Computed values

At the revTPSS level, a Ta substitutional on Zr (Ta_Zr) in C15 Mo₂Zr (#227) (1/8 substitution) shows a density of states within about 0.4 eV of the Fermi energy of 0.609 states/eV per atom.
According to HSE06 hybrid DFT, the (11-20) surface of CuPt-ordered InGaAs2 (R3m) (10.4 Å film) has a computed bandgap energy of 1.41 eV. Measurements on Ga0.5In0.5As (alloy) find a band gap of 0.8 eV (polycrystal, 100 K, direct, n = 5e16 to 2.5e18 cm-3, photoconductivity).
At the DFT (PBEsol) level, an In substitutional on Sn (In_Sn) in a sheet of OSn (with 5.56% indium) shows a height difference Δz between the highest and lowest atoms of 2.374 Å, a ⟨d⟩ from the doped site to its 4 NNs of 2.211 Å and a relative change in area per atom of 0.507 %.
According to DFT (PBE), a neutral O self-interstitial (Oᵢ) in MnO₆P₂ (#162) (27-atom supercell, elemental reference states) (remark: doubtful: it includes the strain energy of another functional's geometry) has an E_f of 3.49 eV.
According to r2SCAN+D3(BJ), a neutral Bi-on-Sb antisite (next to 1 Se and 5 Te) in Bi2Sb2SeTe5 (P1) (30-atom cell) has an average nearest-neighbor outward relaxation at the defect site of 0.052 Å and a max. displacement of host atoms of 0.094 Å.
According to revPBE, a film with its surfaces parallel to the (001) planes of Ag (thickness: approx. 12 Å) has a vacuum work function of 4.08 eV.
At the DFT-LDA level, the (101) facet of Si₃TiV₄ (#140) (film thickness 6.3 Å) shows a density of states within about 0.2 eV of the Fermi energy of 1.068 states/eV per atom.
At the DFT (PBE) level, In2Sc3AlN6 (Cm) shows a volume per atom of 14.3 Å^3/atom.
According to DFT (PBEsol), N substituting for C in Nb2CP (P63/mmc) (1 in 8) has a density of states within about 0.4 eV of the Fermi energy of 0.357 states/eV per atom.
At the DFT (PBE) level, the (100) facet of orthorhombic N₂SiZn (#33) (film thickness 13.2 Å) shows an E_vac − E_CBM of 3.51 eV.
At the DFT (PBE) level, an In substitutional on Si (In_Si) (site 1 of 2) in ordered Ba₀.₅Sr₀.₅Si₂ (#164) (1/16 substitution) shows a density of states within about 0.4 eV of the Fermi energy of 0.330 states/eV per atom.
At the DFT (PBE) level, the (101̄0) facet of wurtzite GaN (#186) (film thickness 11.2 Å) shows an E_vac − E_CBM of 4.17 eV. Experimentally, the (10-10) surface of GaN (P63mc) has an electron affinity of 4.06 eV ((10-10) face, scanning tunnelling spectroscopy in vacuum).